With MACE-MPA-0 (machine-learned potential), we obtain for Ti3VC2P2 (P-3m1) (+2.4% uniaxial strain along [0001]) a cell volume per atom of 12.2 A^3/atom. With r²SCAN+rVV10, we obtain for tetragonal CSe₂ (P4₂/mnm, No. 136) (starting from the P41212 structure) a cell volume per atom of 29.9 A^3/atom. With PBEsol, we obtain for tetragonal Na₂InBS₄ (I-4, No. 82) a cell volume per atom of 21.1 A^3/atom. Calculations on tetragonal Pt₂Cu₃ (I4/mmm, No. 139) with mBEEF yield a cell volume per atom of 12.7 A^3/atom. With MACE-MPA-0 (machine-learned potential), we obtain for orthorhombic MgLaScO₄ (Aem2, No. 39) a cell volume per atom of 13.1 A^3/atom. With SevenNet-l3i5 (machine-learned potential), we obtain for triclinic SrCu₂BiF₈ (P-1, No. 2) a cell volume per atom of 14.9 A^3/atom. Calculations on monoclinic Ba₃HfZr₂P₆ (C2/m, No. 12) with HSE06 yield a cell volume per atom of 24.6 A^3/atom. With PBEsol, we obtain for V2Fe3Ni3 (Pmmm) (remark: doubtful) a cell volume per atom of 10.8 A^3/atom. Calculations on NaLi2AcP2 (P-3m1) with B1WC yield a cell volume per atom of 19.8 A^3/atom. Calculations on cubic Ca₂NdRuO₆ (Fm-3m, No. 225) with SevenNet-l3i5 (machine-learned potential) yield a cell volume per atom of 14.9 A^3/atom. With HSE06, we obtain for Ti3VWN5 (R3m) a cell volume per atom of 9.2 A^3/atom. Calculations on Ta2MnPd9 (I4/mmm) (I4/mmm order with 67% unlike pairs) with PET-OMat-S (machine-learned potential) (remark: not the ground state) yield a cell volume per atom of 15.5 A^3/atom. With MACE-MPA-0 (machine-learned potential), we obtain for trigonal RhSn₄ (P3₁21, No. 152) a cell volume per atom of 23.5 A^3/atom. Calculations on monoclinic Hg₃Cu₇ (C2/m, No. 12) (-1.5% [001] uniaxial strain) with r2SCAN yield a cell volume per atom of 14.3 A^3/atom. Calculations on ScInGa2Se6 (Imm2) with r²SCANh yield a cell volume per atom of 25.0 A^3/atom. With PBEsol, we obtain for monoclinic Bi₂AlS₄Cl (C2/m, No. 12) a cell volume per atom of 22.2 A^3/atom. In experiments on unstrained ZrCo2 (Fd-3m), the volume is 13.89 Å³/atom (diffraction). With r2SCAN, we obtain for cubic Laves phase ZrCo₂ ((001) in-plane biaxial strain of +0.5%) a cell volume per atom of 13.4 A^3/atom. With LDA, we obtain for orthorhombic SrAu₂GeS₄ (I222, No. 23) a cell volume per atom of 22.2 A^3/atom. With r2SCAN, we obtain for Sc4CoCu3 (P4/mmm) a cell volume per atom of 16.6 A^3/atom. With HSE06, we obtain for W3Ta2NbAl2 (Pm) a cell volume per atom of 16.2 A^3/atom. Calculations on hexagonal In₅C₃N (P6₃mc, No. 186) with LDA yield a cell volume per atom of 15.9 A^3/atom. Calculations on tetragonal Ba₃CaSe₄ (P4/mmm, No. 123) with PET-OMat-S (machine-learned potential) yield a cell volume per atom of 35.0 A^3/atom. With mBEEF, we obtain for monoclinic BaHfBi₂O₈ (C2/m, No. 12) a cell volume per atom of 16.3 A^3/atom. Calculations on orthorhombic LaZn₂GeC (Cmcm, No. 63) ((001) in-plane biaxial strain of +1.6%) with r2SCAN yield a cell volume per atom of 17.9 A^3/atom.